RbNdZnTe3 (rubidium neodymium zinc telluride) (Cmcm)
functional: GGA-PBE
E_f: -1.1 eV atom⁻¹

intermetallic CaIrZn2 (Cmcm)
functional: r²SCAN
E_f: -0.4 eV atom⁻¹

V2O3F2 (Cmmm)
functional: r2SCAN+rVV10
E_f: -2.9 eV atom⁻¹

CaAu2Al (P63/mmc)
functional: r²SCAN
mass per unit volume: 9.04 g/cm^3
energy above the convex hull of competing phases: 27 meV/atom
cohesive energy (E_coh): 3.82 eV atom⁻¹
electronic density of states at the Fermi level N(EF): 0.37 per eV per atom

BiTh3Se4Cl (Amm2)
functional: HSEsol
volume: 25 Å³ per atom

Ca2BN2Cl (R-3m)
functional: GGA-PBEsol
magnetic moment: 0.0 μB/atom

WTeO6 (R32)
functional: r²SCAN
E_f: -1.6 eV atom⁻¹

SmZrF7 (samarium zirconium fluoride) (P2_1)
functional: PBE0
E_f: -4.1 eV atom⁻¹

WAlB (tungsten aluminum boride) (Cmcm)
functional: GGA-PBE
G: 145.8 GPa
elastic modulus: 361 GPa

IrTeI (F-43m)
functional: r2SCAN+D4
E_f: -0.2 eV atom⁻¹

PrAlSi2 (P-3m1)
functional: r²SCAN
bulk elastic modulus: 81 GPa

Ca5Ir9B2Sb2 (P-6m2)
functional: GGA-PBE
magnetic moment: 0.0 μB/atom

Ac2CoScO6 (R-3), no spin
functional: r2SCAN+U
volume: 13 Å³ per atom

Er3Ir11B4 (erbium iridium boride) (P6/mmm)
functional: GGA-PBE
remark: 4f moments left out
magnetic moment: 0.0 μB/atom

CaNi3Mn4O12 (calcium nickel manganese oxide) (Im-3)
functional: r2SCAN+U
largest atom-resolved magnetic moment: 2.56 μB
net magnetization: 0.37 T
magnetic energy difference ΔE = E_other − EFM (lowest-energy other order): -41 meV per magnetic atom

Ge2Sb2Te3Se2 (P-3m1)
functional: r2SCAN+D4
magnetic moment: 0.0 μB/atom

Sb (P6_3/mmc)
functional: GGA-PBE
volume: 27 Å³ per atom
expt.: volume 25.11 Å³/atom (diffraction)

intermetallic Lu2Fe3Ga (P6_3/mmc)
functional: r²SCAN
mass per unit volume: 9.98 g/cm^3
energy above the convex hull of competing phases: 51 meV/atom
cohesive energy (E_coh): 4.48 eV atom⁻¹
electronic density of states at the Fermi level N(EF): 0.76 per eV per atom

LiMn2O4 (lithium manganese oxide) (P2/m)
functional: r2SCAN+U
mass per unit volume: 3.96 g/cm^3
expt.: LiMn2O4 (spinel, Fd-3m): density 4.2 g/cm³

Nd2CrN2S (Pmmn)
functional: HSE
E_f: -1.4 eV atom⁻¹

Re5Os2B4 (rhenium osmium boride) (R-3m)
functional: r²SCAN
mass per unit volume: 17.59 g/cm^3
cohesive energy (E_coh): 7.20 eV atom⁻¹
electronic density of states at the Fermi level N(EF): 0.452 per eV per atom

CsHgCl (cesium mercury chloride) (P6_3/mmc)
functional: r²SCAN
magnetic moment: 0.0 μB/atom

MoBr3 (molybdenum bromide) (P-62m)
functional: r2SCAN+rVV10
largest atom-resolved magnetic moment: 1.88 μB
net magnetization: 0.00 T
magnetic energy difference ΔE = E_other − EFM (lowest-energy other order): -529.5 meV per magnetic atom

CeOs2Si2 (cerium osmium silicide) (I4/mmm)
functional: GGA-PBE
volume: 17 Å³ per atom

KSbS2 (Fdd2)
functional: HSE06+D3
magnetic moment: 0.0 μB/atom

Ga2SnTeSe2 (P3m1)
functional: HSE
calculated Eg: 0.9 eV

Na4Ga2SnO7 (sodium gallium tin oxide) (P2_1)
functional: r2SCANh
E_f: -1.9 eV atom⁻¹

Li2RuO3 (lithium ruthenium oxide) (C2/m)
functional: r²SCAN
volume: 9 Å³ per atom

Rb4LiAgO4 (C2/m)
functional: HSE
calculated Eg: 2.9 eV

Ta2O5 (tantalum oxide) (Pmmn)
functional: r²SCAN
E_f: -3.1 eV atom⁻¹
expt.: Ta2O5 (phase not stated): formation enthalpy -486 kcal/mol (298 K)

BC2N (R3m)
functional: GGA-PBE
mass per unit volume: 3.45 g/cm^3
energy above the convex hull of competing phases: 288 meV/atom
cohesive energy (E_coh): 7.15 eV atom⁻¹

KNaTeO3 (P6_3)
functional: GGA-PBE
mass per unit volume: 3.59 g/cm^3
cohesive energy (E_coh): 3.73 eV atom⁻¹